{"compound": "CaWS4", "space_group": "I41/a", "method": "DFT-HSE06", "computed band gap [eV]": 1.7}
{"compound": "Mo2Si", "space_group": "I4/mcm", "system": "on the lattice of Ta2Si", "method": "DFT-HSE06", "computed band gap [eV]": 0.0}
{"compound": "KNa4CuO2Se", "space_group": "P4/mmm", "system": "under uniaxial strain of -3% in the [001] direction", "method": "DFT-HSE06", "computed band gap [eV]": 2.9}
{"compound": "TiZrTaSe6", "space_group": "P3m1", "system": "-0.75% biaxial strain parallel to (0001)", "method": "HSE12", "computed band gap [eV]": 0.0}
{"compound": "Ba2BeN2", "space_group": "I4/mmm", "method": "DFT-HSE06", "computed band gap [eV]": 1.7}
{"compound": "SrNi2Si2", "space_group": "I4/mmm", "system": "-2.4% biaxial strain parallel to (001)", "method": "DFT-HSE06", "computed band gap [eV]": 0.0}
{"compound": "ZnCN2", "space_group": "R-3m", "method": "DFT (LDA)", "computed band gap [eV]": 2.0, "expt.": "ZnCN2 (I-42d): band gap = 4.32 eV (indirect gap)"}
{"compound": "RbYIn2F6", "space_group": "R3", "system": "under an applied pressure of 1.5 GPa", "method": "DFT-HSE06", "computed band gap [eV]": 4.3}
{"compound": "Sc2InGaN4", "space_group": "P3m1", "system": "under uniaxial strain of +0.8% in the [0001] direction", "method": "rSCAN", "computed band gap [eV]": 1.7}
{"compound": "BaMgGe", "space_group": "P4/nmm", "method": "HISS", "computed band gap [eV]": 0.0}
{"compound": "ilmenite-type MgGeO3", "system": "biaxially strained by +3% in the (10-10) plane, cell otherwise fixed", "method": "DFT-r2SCAN", "computed band gap [eV]": 4.2, "expt.": "unstrained MgGeO3 (Pbca): optical gap = 5.68 eV (polycrystal, 295 K, diffuse reflectance)"}
{"compound": "HfTi2SiC4", "space_group": "P3m1", "system": "biaxially strained by +1.6% in the (0001) plane, cell otherwise fixed", "method": "DFT-HSE06", "computed band gap [eV]": 1.5}
{"compound": "MgLa2SiO6", "space_group": "I4/m", "system": "-1.2% biaxial strain parallel to (001)", "method": "DFT-HSE06", "computed band gap [eV]": 4.7}
{"compound": "Ga8NP7", "space_group": "P-4m2", "method": "optB88-vdW", "computed band gap [eV]": 0.7}
{"compound": "VCr3S6", "space_group": "R-3", "method": "GW (G₀W₀@r²SCAN)", "remark": "not the ground state", "computed band gap [eV]": 1.1}
{"compound": "CoAsS4", "space_group": "C2/m", "method": "rev-vdW-DF2", "computed band gap [eV]": 0.5}
{"compound": "SrGeSe2", "space_group": "Cm", "method": "vdW-DF-C09", "computed band gap [eV]": 1.3}
{"compound": "Ga3AlN4", "space_group": "Cm", "method": "DFT-HSE06", "computed band gap [eV]": 1.7, "expt.": "Al0.25Ga0.75N (alloy): optical gap = 4.2 eV (film, nanostructure, 10 K, approximate absorption edge, waveguide layer in GaN quantum dot heterostructure, photoluminescence excitation)"}
{"compound": "ZrTe2", "space_group": "R-3m", "system": "-1.2% uniaxial strain along [11-20]", "method": "DFT (LDA)", "computed band gap [eV]": 0.0}
{"compound": "Zn4S3Te", "space_group": "R3m", "method": "DFT-HSE06", "computed band gap [eV]": 1.2}
{"compound": "Li2TlAsI6", "space_group": "R-3", "system": "under uniaxial strain of +2% in the [0001] direction, other dimensions fixed", "method": "evGW0@r²SCAN", "computed band gap [eV]": 3.3}
{"compound": "AgTaO3", "space_group": "C2/m", "system": "+0.8% biaxial strain parallel to (010)", "method": "DFT-HSE06", "computed band gap [eV]": 3.2}
{"compound": "Ga2AlBN4", "space_group": "P-42m", "system": "+1.5% biaxial strain in the (001) plane", "method": "PBEsol+D3", "computed band gap [eV]": 2.7}
{"compound": "LiCuS", "space_group": "F-43m", "method": "DD-r²SCANH", "computed band gap [eV]": 2.4, "expt.": "LiCuS (phase not stated): optical gap = 2.5 eV (forbidden direct transition assumed, sputtered film, optical transmission and reflection)"}
{"compound": "WMo2S2Se4", "space_group": "Cm", "method": "GFN1-xTB (tight binding)", "computed band gap [eV]": 1.2}
{"compound": "RbMgSbI6", "space_group": "P312", "method": "DD-r²SCANH", "computed band gap [eV]": 4.0}
{"compound": "Ag2Cu2TiS4", "space_group": "I-42m", "method": "PBE0", "computed band gap [eV]": 3.3}
{"compound": "TiPt2Al", "space_group": "Fm-3m", "system": "same cell size and shape as TiCu2Al", "method": "DFT-HSE06", "computed band gap [eV]": 0.0}
{"compound": "AlZn3", "space_group": "R-3m", "system": "-1.5% biaxial strain parallel to (0001)", "method": "DFT (LDA)", "computed band gap [eV]": 0.0}
{"compound": "orthorhombic CaGeO3 perovskite", "system": "under uniaxial strain of +0.5% in the [001] direction", "method": "DFT-HSE06", "computed band gap [eV]": 3.9}
{"compound": "Al2AsSb", "space_group": "P3m1", "system": "under an applied pressure of 2 GPa", "method": "M06-2X", "computed band gap [eV]": 3.1}
{"compound": "trirutile MgTa2O6", "system": "under uniaxial strain of -0.8% in the [110] direction", "method": "DFT-r2SCAN", "computed band gap [eV]": 3.4, "expt.": "unstrained MgTa2O6 (P42/mnm): band gap = 4.28 eV (absorption edge in optical transmission)"}